Calculated properties

In the lab, LaSe (Fm-3m) shows a volume of 27.60 Å³/atom (diffraction). According to r2SCAN+rVV10, rocksalt lanthanum monoselenide [Fm-3m] has a V/N of 28.1 A^3/atom.

In the lab, SrH2 (Pnma) shows a volume of 14.93 Å³/atom (293 K, diffraction). According to BEEF-vdW, cotunnite-type SrH2 [Pnma] has a V/N of 15.4 A^3/atom.

As measured, Cs2HfF6 (P-3m1) has a volume of 19.65 Å³/atom (diffraction). According to vdW-DF3-opt2, Cs2HfF6 (caesium hexafluorohafnate) [P-3m1] has a V/N of 19.2 A^3/atom.

Experimentally, YAu (Pm-3m) has a volume of 22.54 Å³/atom (diffraction). At the LAK level, B2 YAu [Pm-3m] shows a V/N of 24.2 A^3/atom.

Experiment gives AgAlS2 (I-42d) a volume of 20.80 Å³/atom (diffraction). According to BEEF-vdW, chalcopyrite AgAlS2 [I-42d] has a V/N of 22.1 A^3/atom.

Experimentally, KNb3O8 (Cmcm) has a volume of 14.91 Å³/atom (diffraction). According to hybrid DFT (HSE06), KNb3O8 (potassium triniobate) [Cmcm] has a V/N of 15.2 A^3/atom.

As measured, SnSe (Fm-3m) has a volume of 27.27 Å³/atom (diffraction). At the rVV10 level, α-stannous selenide [Pnma] shows a V/N of 28.9 A^3/atom.

Measurements on SmBiW2O9 (Pnma) find a volume of 14.09 Å³/atom (293 K, diffraction). At the revTPSS level, SmBiW2O9 [Pnma] shows a V/N of 14.3 A^3/atom.

When Sr2CaWO6 (P21/c) is measured, the volume is 13.84 Å³/atom (293 K, diffraction). According to DFT-LDA, monoclinic Sr2CaWO6 has a V/N of 13.2 A^3/atom.

In the lab, Cu3NbS4 (P-43m) shows a volume of 20.80 Å³/atom (294 K, diffraction). At the vdW-DF3-opt2 level, sulvanite Cu3NbS4 [P-43m] shows a V/N of 20.3 A^3/atom.

Experiment gives PtSi (Pnma) a volume of 14.79 Å³/atom (diffraction). According to r2SCAN-L, MnP-type platinum monosilicide has a V/N of 15.4 A^3/atom.

Experimentally, BeSO4 (I-4) has a volume of 11.59 Å³/atom (diffraction). At the revPBE level, alpha-anhydrous beryllium sulfate shows a V/N of 12.8 A^3/atom.

In the lab, Y2S3 (P21/m) shows a volume of 23.57 Å³/atom (293 K, diffraction). At the DFT (r2SCAN) level, delta-diyttrium trisulfide shows a V/N of 23.9 A^3/atom.

In experiments on RbTiO(PO4) (Pna21), the volume is 13.91 Å³/atom (293 K, diffraction). At the vdW-DF-cx level, RbTiO(PO4) (RTP) [Pna21] shows a V/N of 13.9 A^3/atom.

Experimentally, Cr2N (P-31m) has a volume of 9.97 Å³/atom (diffraction). According to DFT (r2SCAN), Cr2N [P-31m] has a V/N of 10.3 A^3/atom.

In the lab, NiGa (Pm-3m) shows a volume of 12.09 Å³/atom (diffraction). At the r2SCAN+D3 level, B2 NiGa [Pm-3m] shows a V/N of 11.7 A^3/atom.

Measurements on TiFe (Pm-3m) find a volume of 13.18 Å³/atom (diffraction). At the DFT (PBE) level, B2 TiFe shows a V/N of 12.9 A^3/atom.

In the lab, NaMnF3 (Pnma) shows a volume of 12.76 Å³/atom (diffraction). At the HSEsol level, NaMnF3 [Pnma] shows a V/N of 12.4 A^3/atom.

Measurements on GaBO3 (R-3c) find a volume of 8.53 Å³/atom (100 K, diffraction). At the HSE06+D3 level, calcite-type gallium orthoborate [R-3c] shows a V/N of 8.5 A^3/atom.

Measurements on BaGd2CuO5 (Pnma) find a volume of 14.16 Å³/atom (diffraction). According to DFT (PBE), Gd-211 (Gd-211) has a V/N of 14.5 A^3/atom.

At the revPBE level, D023 hafnium trialuminide [I4/mmm] shows a V/N of 17.5 A^3/atom.

At the revTPSS level, Re4Si7 [Cm] shows a V/N of 13.5 A^3/atom.

Experimentally, CsSCN (Pnma) has a volume of 26.31 Å³/atom (diffraction). According to MS2, CsSCN [Pnma] has a V/N of 27.0 A^3/atom.

When SrMg3SiN4 (I41/a) is measured, the volume is 12.40 Å³/atom (293 K, diffraction). According to optB88-vdW, SrMg3SiN4 [I41/a] has a V/N of 12.6 A^3/atom.

Experimentally, Nb (Im-3m) has a volume of 18.56 Å³/atom (diffraction). At the DFT (r2SCAN) level, bcc columbium shows a V/N of 18.0 A^3/atom.

In the lab, Ti5Si3 (P63/mcm) shows a volume of 15.57 Å³/atom (diffraction). At the hybrid DFT (HSE06) level, Ti5Si3 (pentatitanium trisilicide) [P63/mcm] shows a V/N of 15.2 A^3/atom.

When CaMg2Bi2 (P-3m1) is measured, the volume is 29.76 Å³/atom (diffraction). According to HSE06+D3, CaMg2Bi2 [P-3m1] has a V/N of 28.1 A^3/atom.

At the DFT (r2SCAN) level, Heusler Ni2HfAl [Fm-3m] shows a V/N of 13.7 A^3/atom.

In the lab, GdSi (Pnma) shows a volume of 22.12 Å³/atom (diffraction). According to AM05, GdSi (gadolinium monosilicide) [Pnma] has a V/N of 21.6 A^3/atom.

According to BEEF-vdW, NaYbP2S6 [P-1] has a V/N of 23.7 A^3/atom.

When ThC2 (C2/c) is measured, the volume is 14.69 Å³/atom (diffraction). At the r2SCAN0 level, alpha-ThC2 [C2/c] shows a V/N of 15.6 A^3/atom.

As measured, Mg (P63/mmc) has a volume of 23.79 Å³/atom (diffraction). According to revTPSS, hcp Mg [P63/mmc] has a V/N of 22.6 A^3/atom.